Sr23CaZr4O32 (space group Cmmm) by r2SCAN0 => average volume per atom 17.1 Å^3/atom
MnZr<sub>3</sub>S<sub>8</sub> (space group R-3m, no. 166) by r2SCAN+rVV10 => average volume per atom 22.3 Å^3/atom
Ti4NbNi4P4 (space group I4/m) by r²SCAN => average volume per atom 12.9 Å^3/atom
Fe<sub>2</sub>CoAl<sub>4</sub> (space group I4/mmm, no. 139) by r²SCAN => average volume per atom 13.5 Å^3/atom
Ca<sub>3</sub>BiO (space group Pm-3m, no. 221), spin-restricted by r2SCAN+rVV10 => average volume per atom 22.4 Å^3/atom
CdSbO2F (space group P21/c) by HSEsol => average volume per atom 18.1 Å^3/atom
K2CO3 (space group P21/c) by r2SCAN+rVV10 => average volume per atom 15.0 Å^3/atom; vs lab value: volume 15.71 Å³/atom (diffraction)
cubic CuSe<sub>2</sub> by r2SCAN+rVV10 => average volume per atom 18.9 Å^3/atom; vs lab value: CuSe2 (Pnnm): volume 20.40 Å³/atom (diffraction)
CoAl<sub>15</sub>Ge<sub>16</sub>O<sub>48</sub> (space group P312, no. 149) by r²SCAN => average volume per atom 11.6 Å^3/atom
Nb<sub>48</sub>FeSi<sub>15</sub> (space group P1, no. 1) by r²SCAN => average volume per atom 17.0 Å^3/atom
L10 FePt (space group P4/mmm, no. 123) by r²SCAN => average volume per atom 13.9 Å^3/atom; vs lab value: volume 13.80 Å³/atom (diffraction)
Ca<sub>3</sub>Pd<sub>2</sub>P<sub>3</sub> (space group Cmcm, no. 63) by r²SCAN => average volume per atom 20.1 Å^3/atom
Y<sub>7</sub>ZnIn<sub>8</sub>Te<sub>16</sub> (space group Cm, no. 8) by HSEsol => average volume per atom 31.9 Å^3/atom
TiSCl (space group Pmmn, no. 59) by r2SCAN+rVV10 => average volume per atom 19.9 Å^3/atom
MgZr<sub>2</sub>Ga<sub>2</sub> (space group P4/mbm, no. 127) by r²SCAN => average volume per atom 19.3 Å^3/atom
TlAg16Ga7B8Se32 (space group I-4) by HSE06 => average volume per atom 22.3 Å^3/atom
Ni3Sn-type ZrNi<sub>3</sub> by PBEsol => average volume per atom 12.6 Å^3/atom; vs lab value: volume 13.13 Å³/atom (diffraction)
HgIn2Se3 (space group P3m1) by r2SCAN+rVV10 => average volume per atom 29.8 Å^3/atom
Ti<sub>15</sub>Sb (space group P-6m2, no. 187), spin-restricted by r²SCAN => average volume per atom 17.4 Å^3/atom
NbAs (space group I41md) by r²SCAN => average volume per atom 17.6 Å^3/atom; vs lab value: volume 17.39 Å³/atom (diffraction)
Zr<sub>21</sub>Nb<sub>7</sub>C<sub>28</sub>N (space group P1, no. 1), spin-restricted by r²SCAN => average volume per atom 12.5 Å^3/atom
BiAs<sub>3</sub> (space group R-3m, no. 166) by r²SCAN => average volume per atom 27.1 Å^3/atom
SnSiSe<sub>2</sub> (space group Pmc2<sub>1</sub>, no. 26) by optB86b-vdW => average volume per atom 24.0 Å^3/atom
BaZnBe<sub>2</sub>O<sub>4</sub> (space group P-62c, no. 190) by r²SCAN => average volume per atom 12.1 Å^3/atom